Computed values

KCu$_4$Se$_3$ (space group #123) was studied in PBEsol, where its computed electronic band gap equals 0.00 eV. As measured, it has a band gap of 0 eV (metallic, no gap).
SrMgNi$_4$O$_8$ (space group #119) (opposite spins on successive (100) layers) was studied in PBEsol, where its computed electronic band gap equals 0.31 eV.
NaMnAs (space group #129) (under biaxial strain of +2.4% in the (110) plane) was studied in TASK, where its electron effective mass m* equals 1.66 mₑ.
Within PBE, Ir$_3$CuAl$_{12}$ (space group #25) is found to have an E$_{form}$ of -0.48 eV atom⁻¹.
Within rev-vdW-DF2, Ge2SbAlTe5 (space group P3m1) (at 1.5 GPa) is found to have a volume of 27.5 Å^3/atom.
Within EAM (force field), Fe7Ni (space group C2/m) is found to have a min. optical phonon freq. at Γ (imag. as negative) of 101.4 cm⁻¹.
Within HSE06, HfNiSi (space group F-43m) is found to have a computed smallest direct gap of 1.617 eV.
InAlAsSb (space group #25) (under biaxial strain of -0.5% in the (001) plane) was studied in PET-MAD-S 1.6 (machine-learned potential) (remark: without LO-TO splitting), where its highest phonon wavenumber at q = 0 (without LO–TO splitting) equals 329 cm⁻¹.
Within PBE+D3(BJ), TaMoSe$_4$ (space group #59) (under biaxial strain of +1.5% in the (010) plane) is found to have an elastic strain energy of 5.296 meV atom⁻¹ and a mean in-plane stress σ$_∥$ (positive = tensile) of 2.826 GPa.
Within LDA, BiSbSe$_3$ (space group #12) (remark: doubtful: it includes the strain energy of another functional's geometry) is found to have an E$_{form}$ of -0.24 eV atom⁻¹.
Ti3Ir3GeSi2 (space group P-6) (-1% biaxial strain in the (0001) plane) was studied in PBEsol, where its cell parameter a equals 6.266 Å, its c-axis length equals 3.792 Å, its theoretical density equals 10.94 g cm⁻³, its ⟨d$_{NN}$⟩ equals 2.473 Å, its shortest Si–neighbor distance in the first coordination shell equals 2.364 Å and its distance from Si to its farthest first-shell neighbor equals 2.651 Å.
ZrTiCo2P2 (space group P-4m2) was studied in BLYP, where its min. optical phonon freq. at Γ (imag. as negative) equals 150.1 cm⁻¹, its average ε$_∞$ equals 18.86 and its polarization-averaged long-wavelength refractive index equals 4.343.
Within PBE, In$_3$AsSb$_2$ (space group #119) is found to have a volume of 34.4 Å^3/atom.
Within PBEsol, vanadium pentasulfide (V$_2$S$_5$) (space group #139) is found to have an electronic DOS in a window of about ±0.2 eV centered on the Fermi energy of 0.648 states/eV per atom.
K$_3$SbCl$_6$ (space group #225) was studied in LDA, where its electron effective mass m* equals 0.61 mₑ.
Bi$_2$S$_2$Se (space group #164) was studied in PBE+D3(BJ), where its volume equals 33.2 Å^3/atom.
Sr2EuAu8Sn3 (space group Pnnm) was studied in PBE+U, where its highest spin magnetic moment among all atomic sites equals 6.740 μB.
RbFeBr4 (space group P4/mmm) was studied in WC, where its highest spin magnetic moment among all atomic sites equals 3.457 μB.
Within PBE, a sheet of HfZrBi2Br2 (+1.5% biaxial strain in its plane) is found to have a work function Φ of 4.26 eV.
SrGa$_2$As$_2$ (space group #14) was studied in WC, where its electron effective mass m* equals 0.30 mₑ.
Within MACE-MPA-0 (machine-learned potential), Ag$_3$BiO$_3$ (space group #161) is found to have an arithmetic mean of the Voigt and Reuss shear moduli of 5.59 GPa, a modulus of elasticity (Hill average) of 15.50 GPa, a C11 of 31.73 GPa, a C12 of 13.40 GPa, a C13 of 21.98 GPa and a C33 of 27.25 GPa.
Within PBE, double perovskite Ba$_2$ScSbO$_6$ is found to have a theoretical density of 6.265 g cm⁻³, a ⟨d$_{NN}$⟩ of 2.214 Å, a cell parameter a of 8.290 Å and an avg. NN distance at the Sc site (6 neighbors) of 2.123 Å. As measured, it has a = 8.2 Å (powder X-ray diffraction). As measured, Ba2ScSbO6 (tetragonal) has a density of 6.54 g/cm³.
lead chloride (PbCl$_2$) (space group #225) (uniaxially strained by +3% along [110]) was studied in GW (G₀W₀@PBEsol), where its computed electronic band gap equals 4.47 eV. Measurements on unstrained PbCl2 (orthorhombic, Pnma) find a band gap of 4.86 eV (5 K, from n=1 and n=2 excitons, assumed hydrogenic, exciton series).
BaSrCd$_4$Si$_4$ (space group #8) was studied in PBEsol, where its computed electronic band gap equals 0.00 eV.
ordered Ge$_{0.5}$Si$_{0.5}$O$_2$ (space group #65) (under biaxial strain of +1% in the (001) plane) was studied in PET-OMat-S (machine-learned potential) (remark: without LO-TO splitting), where its highest phonon wavenumber at q = 0 (without LO–TO splitting) equals 821 cm⁻¹.
Within PBE+D3(BJ), ordered MoS$_{1.5}$Se$_{0.5}$ (space group #156) (uniaxially strained by +3% along [1-100]) is found to have a ⟨ε$_⊥$⟩ of -0.526 %.
Within PBE, HfNbO4 (space group P-4m2) is found to have an E$_{form}$ of -2.91 eV atom⁻¹.
Within RPBE+D3, Zn$_2$Si$_2$Se$_3$Te$_3$ (space group #8) is found to have a computed electronic band gap of 0.00 eV.
Within PET-OMat-S (machine-learned potential), barium iron tantalate (Ba$_2$FeTaO$_6$) (space group #123) (remark: not the ground state) is found to have an arithmetic mean of the Voigt and Reuss shear moduli of 91.59 GPa, a modulus of elasticity (Hill average) of 226.2 GPa, a C11 of 290.9 GPa, a C12 of 91.03 GPa, a C13 of 86.72 GPa and a C33 of 194.2 GPa.
Within PBE, GaAl$_3$P$_3$As (space group #8) (+2% biaxial (001) strain at constant perpendicular cell length) is found to have a computed smallest direct gap of 1.773 eV.
bismuth sulfide (Bi$_2$S$_3$) (space group #166) (under biaxial strain of +1.5% in the (0001) plane) was studied in r²SCAN+D4, where its elastic strain energy equals 3.609 meV atom⁻¹ and its mean in-plane stress σ$_∥$ (positive = tensile) equals 1.499 GPa.
spinel magnesium gallate (under biaxial strain of -1% in the (001) plane) was studied in SevenNet-0 (machine-learned potential), where its elastic strain energy equals 1.139 meV atom⁻¹ and its mean in-plane stress σ$_∥$ (positive = tensile) equals -1.716 GPa.